Simulation summary

Q: What does LDA give for chalcostibite CuSbS2 (Pnma)?
A: The static dielectric constant κ is 29.0.
When it is measured, the static permittivity is 100 (295 K, at 10 GHz, along chain axis).

Task: estimate the PBE result for chalcopyrite CdSiAs<sub>2</sub>.
Answer: static dielectric constant κ 17.0

Q: What does HSEsol give for aragonite CaCO<sub>3</sub> (#62)?
A: The static dielectric constant κ is 9.2.
Experiment gives it a static permittivity of 8.67 (aragonite, at 1 MHz).

Task: estimate the revPBE+D3 result for tetragonal In<sub>2</sub>HgTe<sub>4</sub> (#121).
Answer: static dielectric constant κ 16.8
Experimentally, it has a static permittivity of 11.06 (defect stannite, single crystal, in the basal plane, 300 K, infrared reflectivity).

Task: estimate the PBEsol result for tetragonal Li<sub>2</sub>B<sub>4</sub>O<sub>7</sub> (#110).
Answer: static dielectric constant κ 6.2
Experimentally, Li2B4O7 (I41cd) has a static permittivity of 8.2 (single crystal, SAW substrate).

Q: What does HSE06 give for scheelite-type NaIO4 (I41/a)?
A: The static dielectric constant κ is 8.5.
Experiment gives NaIO4 (I41/a) a static permittivity of 6.3 (scheelite structure, polycrystal, 298 K).

Task: estimate the r²SCAN+rVV10 result for triclinic Mo<sub>10</sub>Ag<sub>6</sub>O<sub>33</sub> (#2).
Answer: static dielectric constant κ 16.3
As measured, Mo10Ag6O33 (P-1) has a static permittivity of 14 (ceramic, microwave, sintered at 500 C).

Task: estimate the r²SCAN0 result for CsCl-type CsBr (Pm-3m).
Answer: static dielectric constant κ 6.9
Measurements on CsBr (Pm-3m) find a static permittivity of 6.51 (298 K, at 2 MHz).

Q: What does revPBE give for rock-salt SrO (#225)?
A: The static dielectric constant κ is 22.8.
In experiments on it, the static permittivity is 13.3 (273 K, at 2 MHz).

Task: estimate the r²SCAN0 result for orthorhombic perovskite GaLaO<sub>3</sub>.
Answer: static dielectric constant κ 24.9
Measurements on it find a static permittivity of 25 (perovskite, 298 K).

Task: estimate the r2SCAN result for tetragonal spinel NbZnLiO<sub>4</sub> (#95).
Answer: static dielectric constant κ 16.2
Experiment gives NbZnLiO4 (P4322) a static permittivity of 14.6 (powder, microwave resonance at 8.7 GHz).

Task: estimate the PBE result for tetragonal ZnLa<sub>2</sub>BaO<sub>5</sub> (#140).
Answer: static dielectric constant κ 41.2
As measured, it has a static permittivity of 20.3 (ceramic, microwave frequency).

Task: estimate the r2SCAN result for rutile TiO2 (P42/mnm).
Answer: static dielectric constant κ 670.0
When it is measured, the static permittivity is 100 (rutile, 298 K).

Task: estimate the PBEsol result for chalcopyrite GaAgS<sub>2</sub> (#122).
Answer: static dielectric constant κ 10.3
Experimentally, it has a static permittivity of 8.41 (average over crystal directions).

Task: estimate the HSE06 result for PrScO3 (Pnma).
Answer: static dielectric constant κ 23.3
When PrScO3 (Pnma) is measured, the static permittivity is 29 (film, along b, microwave microscopy).

Q: What does B3LYP give for monoclinic FeCaSi<sub>2</sub>O<sub>6</sub> (#15)?
A: The static dielectric constant κ is 9.2.
Experimentally, it has a static permittivity of 9 (hedenbergite).